Computed values

Formula & Symmetry & Method & Result & experimental value \\
\hline
K$_{2}$O$_{3}$S & P-3m1 & G0W0 from r²SCAN & G0W0 onset of fast impact ionisation for electrons 9.59 eV; calculated E$_{g}$ (G0W0, as used in the ionization rates) 8.35 eV; one-shot GW lifetime of electrons 15 eV above the bottom of the conduction band 2.01 fs & - \\
B$_{2}$PbSe$_{4}$ & I422 & G0W0 from r²SCAN & G0W0 onset of fast impact ionisation for electrons 4.88 eV; calculated E$_{g}$ (G0W0, as used in the ionization rates) 2.85 eV; onset of fast hole impact ionization (II) in one-shot GW 4.5 eV; one-shot GW lifetime of electrons 15 eV above the bottom of the conduction band 0.59 fs & - \\
O$_{5}$Te$_{2}$ & P2$_{1}$ & G0W0 from r²SCAN & G0W0 onset of fast impact ionisation for electrons 7.56 eV; calculated E$_{g}$ (G0W0, as used in the ionization rates) 3.89 eV; onset of fast hole impact ionization (II) in one-shot GW 6.0 eV; one-shot GW lifetime of electrons 15 eV above the bottom of the conduction band 1.84 fs & - \\
O$_{4}$SnTi & Cmmm & G0W0 from r²SCAN & G0W0 onset of fast impact ionisation for electrons 8 eV; calculated E$_{g}$ (G0W0, as used in the ionization rates) 3.70 eV; onset of fast hole impact ionization (II) in one-shot GW 6.1 eV; one-shot GW lifetime of electrons 15 eV above the bottom of the conduction band 1.16 fs & - \\
PtSeS & P3m1 & G0W0 from r²SCAN & G0W0 onset of fast impact ionisation for electrons 4.44 eV; calculated E$_{g}$ (G0W0, as used in the ionization rates) 0.60 eV; onset of fast hole impact ionization (II) in one-shot GW 3.8 eV; one-shot GW lifetime of electrons 15 eV above the bottom of the conduction band 0.57 fs & - \\
Mo$_{2}$S$_{3}$Se & P3m1 & G0W0 from r²SCAN & G0W0 onset of fast impact ionisation for electrons 4.78 eV; calculated E$_{g}$ (G0W0, as used in the ionization rates) 1.11 eV; onset of fast hole impact ionization (II) in one-shot GW 4.2 eV; one-shot GW lifetime of electrons 15 eV above the bottom of the conduction band 0.49 fs & Mo2S3Se (alloy, P63/mmc): optical gap 1.79 eV (1 layer, photoluminescence) \\
melilite-type O$_{7}$Si$_{2}$Sr$_{2}$Zn & - & G0W0 from r²SCAN & G0W0 onset of fast impact ionisation for electrons 13.44 eV; calculated E$_{g}$ (G0W0, as used in the ionization rates) 7.09 eV; onset of fast hole impact ionization (II) in one-shot GW 14.5 eV; one-shot GW lifetime of electrons 15 eV above the bottom of the conduction band 3.64 fs & - \\
scheelite-type Mo$_{2}$NaO$_{8}$Y & I-4 & G0W0 from r²SCAN & G0W0 onset of fast impact ionisation for electrons 9.39 eV; calculated E$_{g}$ (G0W0, as used in the ionization rates) 5.36 eV; onset of fast hole impact ionization (II) in one-shot GW 16.9 eV; one-shot GW lifetime of electrons 15 eV above the bottom of the conduction band 1.28 fs & - \\
HgGa4As4S & R3m & G0W0 from r²SCAN & G0W0 onset of fast impact ionisation for electrons 5.92 eV; calculated E$_{g}$ (G0W0, as used in the ionization rates) 1.19 eV; onset of fast hole impact ionization (II) in one-shot GW 4.7 eV; one-shot GW lifetime of electrons 15 eV above the bottom of the conduction band 0.57 fs & - \\
ClSY & Pmmn & G0W0 from r²SCAN & G0W0 onset of fast impact ionisation for electrons 7.37 eV; calculated E$_{g}$ (G0W0, as used in the ionization rates) 4.78 eV; onset of fast hole impact ionization (II) in one-shot GW 11.1 eV; one-shot GW lifetime of electrons 15 eV above the bottom of the conduction band 0.78 fs & - \\
Mo$_{2}$O$_{9}$SbY & C2/c & G0W0 from r²SCAN & G0W0 onset of fast impact ionisation for electrons 8.65 eV; calculated E$_{g}$ (G0W0, as used in the ionization rates) 5.29 eV; onset of fast hole impact ionization (II) in one-shot GW 7.6 eV; one-shot GW lifetime of electrons 15 eV above the bottom of the conduction band 1.22 fs & - \\
Se$_{3}$Zr & P2$_{1}$/m & G0W0 from r²SCAN & G0W0 onset of fast impact ionisation for electrons 4.59 eV; calculated E$_{g}$ (G0W0, as used in the ionization rates) 1.30 eV; onset of fast hole impact ionization (II) in one-shot GW 4.0 eV; one-shot GW lifetime of electrons 15 eV above the bottom of the conduction band 0.58 fs & optical gap 1.1 eV (for indirect transitions, at room temperature, from a Tauc plot of absorption, on a single crystal) \\
Hf$_{2}$N$_{4}$Zr & Cmcm & G0W0 from r²SCAN & G0W0 onset of fast impact ionisation for electrons 6.14 eV; calculated E$_{g}$ (G0W0, as used in the ionization rates) 0.71 eV; onset of fast hole impact ionization (II) in one-shot GW 4.2 eV; one-shot GW lifetime of electrons 15 eV above the bottom of the conduction band 0.74 fs & - \\
Hg$_{2}$Mg$_{3}$Se$_{5}$ & I-4m2 & G0W0 from r²SCAN & G0W0 onset of fast impact ionisation for electrons 7.11 eV; calculated E$_{g}$ (G0W0, as used in the ionization rates) 1.71 eV; onset of fast hole impact ionization (II) in one-shot GW 4.0 eV; one-shot GW lifetime of electrons 15 eV above the bottom of the conduction band 0.65 fs & - \\
GaInS$_{3}$ & P6$_{1}$ & G0W0 from r²SCAN & G0W0 onset of fast impact ionisation for electrons 6.95 eV; calculated E$_{g}$ (G0W0, as used in the ionization rates) 3.54 eV; onset of fast hole impact ionization (II) in one-shot GW 4.5 eV; one-shot GW lifetime of electrons 15 eV above the bottom of the conduction band 0.60 fs & band gap 2.73 eV (imaging spectroscopic ellipsometry) \\
CaCdF$_{4}$ & I4$_{1}$/amd & G0W0 from r²SCAN & G0W0 onset of fast impact ionisation for electrons 15.06 eV; calculated E$_{g}$ (G0W0, as used in the ionization rates) 8.30 eV; onset of fast hole impact ionization (II) in one-shot GW 17.3 eV; one-shot GW lifetime of electrons 15 eV above the bottom of the conduction band 8.69 fs & - \\